First-principles data

Q: What does HSEsol give for YSc2GaN4 (I-4m2)?
A: The calculated minimum vertical band gap is 1.651 eV.

Q: What does PBEsol give for MoWS4 (P-6m2) (-1% biaxial strain in the (0001) plane)?
A: The calculated minimum vertical band gap is 1.673 eV.
When unstrained MoWS4 (alloy, P63/mmc) is measured, the smallest direct gap is 1.85 eV (photoluminescence).